First-principles data

MoNi7 (P-6m2, hexagonal) was studied in MS-B86bl, where its V/N equals 11.0 Å³ per atom.
Within PET-OMAD-S (machine-learned potential), Cu3PSe4 (I-42m) is found to have a V/N of 20.0 Å³ per atom. In the lab, Cu3PSe4 (Pmn21) shows a volume of 20.45 Å³/atom (diffraction).
Hf3NbC2Si2 (P-3m1, trigonal) (P-3m1 order with 17% unlike pairs) was studied in PBEsol, where its V/N equals 14.8 Å³ per atom.
InRuNi2C (P4/mmm) was studied in AM05, where its V/N equals 12.0 Å³ per atom.
Within rev-vdW-DF2, MoWS4 (P-6m2) is found to have a V/N of 17.9 Å³ per atom.
Within LDA, alpha-GaAgO2 (R-3m) is found to have a V/N of 11.7 Å³ per atom. Experimentally, GaAgO2 (Pna21) has a volume of 13.59 Å³/atom (293 K, diffraction).
GaAs (P63/mmc) was studied in r²SCAN, where its V/N equals 19.1 Å³ per atom. Measurements on GaAs (F-43m) find a volume of 22.59 Å³/atom (diffraction).
Within PBEsol, TiPtGe (P-43m, cubic) is found to have a V/N of 18.0 Å³ per atom.
Within optB86b-vdW, MgY2 (I4/mmm, tetragonal) is found to have a V/N of 28.4 Å³ per atom.
Within r²SCAN, BaTa2S6 (C2/m, monoclinic) (+2% biaxial strain in the (100) plane) is found to have a V/N of 27.8 Å³ per atom.
Within PBEsol, Ag3Rh3Ni6Al4 (Cm, monoclinic) is found to have a V/N of 12.9 Å³ per atom.
VO2 (Pbcn) was studied in PBEsol, where its V/N equals 9.5 Å³ per atom. Measurements on VO2 (P21/c) find a volume of 9.84 Å³/atom (diffraction).